Calculated properties

MACE-MPA-0 (machine-learned potential) gives Pt2NiCu3 (P-3m1) (+2% biaxial strain in the (0001) plane) a V/N of 13.7 Å^3/atom.
SevenNet-l3i5 (machine-learned potential) gives Mn<sub>3</sub>Ga (Pm) ((001) biaxial strain, ε = +0.75%) (remark: doubtful) a V/N of 12.1 Å^3/atom.
PET-OMat-S (machine-learned potential) gives MnWSi<sub>2</sub> (Amm2) a V/N of 13.1 Å^3/atom.
Tersoff (force field) gives 8H-silicon carbide ((0001) biaxial strain, ε = -1.5%) a V/N of 10.1 Å^3/atom. In experiments on unstrained SiC (8-layer polytype, P63mc), the volume is 10.34 Å³/atom (diffraction).
r²SCAN predicts that magnesium hafnate (P4mm) has a V/N of 13.7 Å^3/atom.
GGA-PBE predicts that Cu<sub>3</sub>CoSb<sub>2</sub> (P4mm) (remark: doubtful) has a V/N of 15.8 Å^3/atom.
GGA-PBE predicts that LaIn<sub>2</sub>Sn (P4/mmm) has a V/N of 27.7 Å^3/atom.
PET-MAD-S 1.6 (machine-learned potential) predicts that In<sub>2</sub>Al<sub>4</sub>N<sub>5</sub>P (P3m1) ((0001) biaxial strain, ε = -0.5%) has a V/N of 13.3 Å^3/atom.
MEAM (force field) gives Fe<sub>2</sub>CoNi<sub>2</sub> (R-3m) ((0001) biaxial strain, ε = +0.75%) a V/N of 11.4 Å^3/atom.
WC predicts that Zn<sub>3</sub>MoN<sub>4</sub> (P2<sub>1</sub>) has a V/N of 12.4 Å^3/atom. When Zn3MoN4 (Pmn21) is measured, the volume is 12.33 Å³/atom (295 K, diffraction).
vdW-DF-C09 predicts that Ge2Mo3C3Sn2 (P3m1) has a V/N of 17.6 Å^3/atom.
PET-OMat-S (machine-learned potential) gives Mg4S2SeTe (P3m1) (-4.5% biaxial strain in the (0001) plane) a V/N of 25.2 Å^3/atom.
PET-OMAD-S (machine-learned potential) gives CdZn4Te5 (I-4m2) a V/N of 29.2 Å^3/atom.
PET-OMat-S (machine-learned potential) predicts that BaPbSr<sub>2</sub>Hf<sub>4</sub>O<sub>12</sub> (I4/mmm) ((001) biaxial strain, ε = -0.5%) has a V/N of 14.3 Å^3/atom.
Tersoff (force field) gives CSi<sub>5</sub> (P-6m2) ((0001) biaxial strain, ε = +1%) a V/N of 16.6 Å^3/atom.
GGA-PBEsol predicts that Ti<sub>3</sub>SiC<sub>4</sub> (P-43m) has a V/N of 12.3 Å^3/atom.